LDA gives ordered Cd0.5Hg0.5Se0.25S0.25Te0.5 (Pm) a formation energy of -0.32 eV/atom. LDA predicts that CaHfN2 (R-3m) has a volume of 12.4 Å³/atom. rev-vdW-DF2 gives 3R-tungsten disulphide (uniaxially strained by +1.2% along [1-100]) (remark: without LO-TO splitting) a highest zone-center phonon frequency of 423 cm-1. When WS2 (P63/mmc) is measured, the highest zone-centre phonon is 438 cm⁻¹ (at 300 K, by infrared reflectance, on a pressed pellet). WC predicts that Hf1 Mo1 Pd1 Zr1 (P4mm) (remark: doubtful: it includes the strain energy of another functional's geometry) has a formation energy of -0.45 eV/atom. LDA predicts that Al3 Ti2 W1 (P-3m1) has a formation energy of -0.25 eV/atom. PBEsol+DMFT gives MoB3 (molybdenum triboride) (R-3m) a largest lasting moment of a d shell in the paramagnet of 0.000 μB, a largest instantaneous moment of a d shell of 1.716 μB and a mass enhancement of the quasiparticles of 1.044. N12 predicts that Al1 Cu1 Ir1 Ru1 (F-43m) has a lowest optical phonon at the zone centre (negative if imaginary) of 128.4 cm⁻¹. r2SCAN predicts that Al2CS (I-42d) (remark: without LO-TO splitting) has a highest zone-center phonon frequency of 767 cm-1. r2SCAN predicts that HfSb2 (P4/nmm) has a formation energy of -0.40 eV/atom. r2SCAN+rVV10 gives Mn2Pb3Se2Te3 (R3m) (remark: not the ground state) a formation energy of -0.57 eV/atom. HSE06+D3 predicts that GeH (germanium monohydride) (R-3m) (remark: doubtful: it relaxed to a cell whose proportions differ from the given one's by over 8%) has a volume of 18.3 Å³/atom. LDA gives AgGaSe2 (silver gallium diselenide) (I-42d) (cell parameters taken from AgGaS2) a calculated band gap of 0.57 eV. Experiment gives unstrained AgGaSe2 (I-42d) a band gap of 1.81 eV (298 K, direct). PBEsol predicts that SrMgAgSn2 (I-4m2) has a resistivity times mean free path, ρλ (in the basal plane) of 22.50 10⁻¹⁶ Ω m², a resistivity times mean free path, ρλ (along c) of 33.22 10⁻¹⁶ Ω m², a Poisson's ratio (Hill average) of 0.286, a longitudinal speed of sound in a polycrystal of 3.760 km/s, a transverse speed of sound in a polycrystal of 2.059 km/s and an elastic Debye temperature of 231.5 K. LDA predicts that Ag2 Cd1 Se1 Si1 Te3 (Cm) (biaxial ε_∥ = -3.6%, (100) plane) (remark: without LO-TO splitting) has a highest zone-center phonon frequency of 396 cm-1. SevenNet-0 (machine-learned potential) gives Bi3O4I (P4/mmm) a volume of 19.9 Å³/atom. LDA predicts that Fe2SnGe (Immm) has a density of states within about 0.4 eV of the Fermi level of 0.773 states/eV per atom. PBEsol gives SrTiO3 (strontium titanium oxide) (R-3) a static dielectric constant of 17.3. Experiment gives SrTiO3 (perovskite, Pm-3m) a static permittivity of 300 (298 K). r2SCAN gives Bi2 In2 O1 S5 (P1) (biaxial ε_∥ = -0.75%, (010) plane) a volume of 23.3 Å³/atom. LDA gives Ni4 W1 (I4/m) a density of states within about 0.4 eV of the Fermi level of 0.983 states/eV per atom. HSE06 predicts that ordered ScAl0.25In0.75O3 (P-1) has a calculated band gap of 4.97 eV. PBEsol gives Mg2Zn2SeTe3 (Cm) a volume of 28.8 Å³/atom. LDA gives Ag4 Ca1 Ni1 (P-6m2) (remark: doubtful: it includes the strain energy of another functional's geometry) a formation energy of -0.05 eV/atom. LDA gives Ca1 Mg1 S2 (R-3m) a volume of 19.2 Å³/atom. r2SCAN gives Ti4GaC2Se (P-6m2) a formation energy of -1.05 eV/atom. r2SCAN gives N2 S1 Ti2 (I4/mmm) (cell parameters taken from Hf2N2S) a mean distance to the nearest neighbour of 2.179 Å and a mean distance from the Ti site to its 5 nearest neighbours of 2.179 Å. PBEsol predicts that ordered Cd0.5Hg0.5C2N2Se1.5S0.5 (P1) (remark: without LO-TO splitting) has a highest zone-center phonon frequency of 2156 cm-1. SOGGA gives Cu3Au-type Ni3Sn a calculated band gap of 0.00 eV. Experiment gives Ni3Sn (P63/mmc) a band gap of 0 eV (a metal, no gap). optPBE-vdW gives Cl4 Po3 Te1 (Cm) a bulk modulus of 15 GPa. HISS gives In1 La1 Se2 (Pmn2_1) (remark: without LO-TO splitting) a highest zone-center phonon frequency of 211 cm-1. PBEsol predicts that Cd2 O1 Te1 (P3m1) (pressure: 1 GPa) (remark: without LO-TO splitting) has a highest zone-center phonon frequency of 416 cm-1. PET-OMAD-S (machine-learned potential) predicts that Li2Be2PBi (P4mm) has a bulk modulus of 49 GPa. HSE06 predicts that H4 Pt1 Sr2 (I4/mmm) (biaxial ε_∥ = -1%, (001) plane) (remark: without LO-TO splitting) has a highest zone-center phonon frequency of 2052 cm-1.